Simulation summary

LiF in Fm-3m, on the r2SCAN structure
functional: r2SCAN with independent particles and r2SCAN's gap, where absorption reaches 1 per μm
calculated optical gap: 10.33 eV
experiment: band gap 13.7 eV (single crystal, direct)

paraelectric SbSI in Pnma, on the r2SCAN+rVV10 structure
functional: r2SCAN+rVV10 with independent particles and G0W0's gap, where absorption reaches 1 per μm
remark: by direct transitions alone, 0.12 eV above the indirect gap
calculated optical gap: 2.60 eV
experiment: optical gap 1.95 eV (paraelectric, 300 K, optical absorption edge)

bismuthinite (Bi₂S₃), based on the r²SCAN-rVV10 crystal structure
functional: G0W0 and the Wannier-Mott model, for the lowest exciton, which may be dark or indirect
remark: with the binding by the Wannier–Mott model
calculated optical gap: 1.95 eV
experiment: band gap 1.3 eV (orthorhombic)

SnCdP₂ chalcopyrite, based on the r²SCAN-rVV10 crystal structure
functional: r2SCAN with spin-orbit coupling, by independent particles and with the shift to HSE06's gap, where absorption reaches 1 per μm
calculated optical gap: 1.33 eV
experiment: band gap 1.16 eV (chalcopyrite, 300 K, direct, undoped)

Tl₆SI₄ in P4/mnc, based on the r²SCAN-rVV10 crystal structure
functional: G0W0 and the Wannier-Mott model, for the lowest exciton, which may be dark or indirect
remark: with the binding by the Wannier–Mott model
calculated optical gap: 2.56 eV
experiment: band gap 2.04 eV

α-CaF₂, geometry optimized with r2SCAN
functional: r2SCAN with independent particles and G0W0's gap, where absorption reaches 1 per μm
remark: by direct transitions alone, 0.29 eV above the indirect gap
calculated optical gap: 11.84 eV
experiment: band gap 12.0 eV (fluorite)

YAG (Al₅Y₃O₁₂), geometry optimized with r2SCAN
functional: r2SCAN with independent particles and HSE06's gap, where absorption reaches 1 per μm
calculated optical gap: 6.82 eV
experiment: optical gap 6.2 eV (garnet, approximate, ultraviolet absorption)

ZnCaOS in P6₃mc, geometry optimized with r2SCAN
functional: G0W0 and the Wannier-Mott model, for the lowest exciton, which may be dark or indirect
remark: with the binding by the Wannier–Mott model
calculated optical gap: 4.43 eV
experiment: band gap 4.27 eV (powder, diffuse reflectance)

sodium zinc tin sulfide (Na₂ZnSn₂S₆) in Fdd2, based on the r²SCAN-rVV10 crystal structure
functional: G0W0 and the Bethe-Salpeter equation, for the lowest exciton, which may be dark or indirect
calculated optical gap: 3.16 eV
experiment: band gap 2.71 eV (orthorhombic)

CsCdAuS2 in Cmme, on the r2SCAN+rVV10 structure
functional: G0W0 and the Bethe-Salpeter equation, for the lowest exciton, which may be dark or indirect
remark: estimated for the indirect exciton, with the direct one at 3.61 eV
calculated optical gap: 3.35 eV
experiment: CsCdAuS2 (orthorhombic): band gap 3.06 eV

rock-salt AgBr in Fm3̄m, geometry optimized with r2SCAN
functional: r2SCAN with independent particles and r2SCAN's gap, where absorption reaches 1 per μm
remark: by direct transitions alone, 1.91 eV above the indirect gap
calculated optical gap: 3.20 eV
experiment: band gap 2.68 eV

YNaTe₄O₁₀ in P4₂/nbc, geometry optimized with r2SCAN
functional: G0W0 and the Bethe-Salpeter equation, for the lowest exciton, which may be dark or indirect
calculated optical gap: 4.67 eV

KSi2P3 in C2/c, on the r2SCAN structure
functional: r2SCAN with independent particles and HSE06's gap, where absorption reaches 1 per μm
remark: by direct transitions alone, 0.81 eV above the indirect gap
calculated optical gap: 2.49 eV

wurtzite ZnO in P63mc, on the r2SCAN structure
functional: r2SCAN with independent particles and r2SCAN's gap, where absorption reaches 1 per μm
calculated optical gap: 1.28 eV
experiment: band gap 3.2 eV (bulk)

cesium yttrium cadmium selenide (CsYCdSe₃) in Cmcm, based on the r²SCAN-rVV10 crystal structure
functional: r2SCAN+rVV10 with independent particles and HSE06's gap, where absorption reaches 1 per μm
calculated optical gap: 3.22 eV
experiment: optical gap 2.54 eV (for light along the 11.1 Å axis, at an unstated temperature, by optical absorption, on a single crystal)

cesium erbium zinc telluride (CsErZnTe₃) in Cmcm, based on the r²SCAN-rVV10 crystal structure
functional: r2SCAN+rVV10 with independent particles and HSE06's gap, where absorption reaches 1 per μm
remark: 4f levels left out
calculated optical gap: 2.32 eV
experiment: band gap 2.12 eV (orthorhombic, approximate)

LiIO₃ in P6₃, geometry optimized with r2SCAN
functional: r2SCAN with independent particles and r2SCAN's gap, where absorption reaches 1 per μm
remark: by direct transitions alone, 0.12 eV above the indirect gap
calculated optical gap: 4.38 eV
experiment: band gap 4.37 eV (room-temperature experimental gap)

potassium antimonide (KSb) in P2₁/c, based on the r²SCAN-rVV10 crystal structure
functional: r2SCAN+rVV10 with independent particles and HSE06's gap, where absorption reaches 1 per μm
calculated optical gap: 1.35 eV
experiment: band gap 0.9 eV

chalcopyrite CdGeAs2 in I-42d, on the r2SCAN+rVV10 structure
functional: G0W0 and the Wannier-Mott model, for the lowest exciton, which may be dark or indirect
remark: with the binding by the Wannier–Mott model
calculated optical gap: 0.42 eV
experiment: band gap 0.54 eV (298 K)

spinel Cr₂CoO₄, at the r2SCAN+U geometry
functional: r2SCAN+U with independent particles and G0W0's gap, where absorption reaches 1 per μm
calculated optical gap: 2.75 eV
experiment: band gap 2.5 eV (single crystal, 10 K, optical conductivity onset from reflectivity)

orthorhombic perovskite ZrSrO₃ in Pnma, geometry optimized with r2SCAN
functional: r2SCAN with independent particles and HSE06's gap, where absorption reaches 1 per μm
calculated optical gap: 5.49 eV

CsCl-type TlBr in Pm3̄m, based on the r²SCAN-rVV10 crystal structure
functional: r2SCAN+rVV10 with independent particles and HSE06's gap, where absorption reaches 1 per μm
calculated optical gap: 2.49 eV
experiment: band gap 2.68 eV (CsCl type, indirect)

cesium thulium cadmium telluride (CsTmCdTe₃) in Cmcm, based on the r²SCAN-rVV10 crystal structure
functional: r2SCAN+rVV10 with independent particles and HSE06's gap, where absorption reaches 1 per μm
remark: by direct transitions alone, 0.17 eV above the indirect gap; 4f levels left out
calculated optical gap: 2.37 eV
experiment: band gap 2.01 eV (orthorhombic)

orthorhombic perovskite FeSmO₃, at the r2SCAN+U geometry
functional: r2SCAN+U with independent particles and HSE06's gap, where absorption reaches 1 per μm
remark: 4f levels left out
calculated optical gap: 3.75 eV
experiment: optical gap 2.06 eV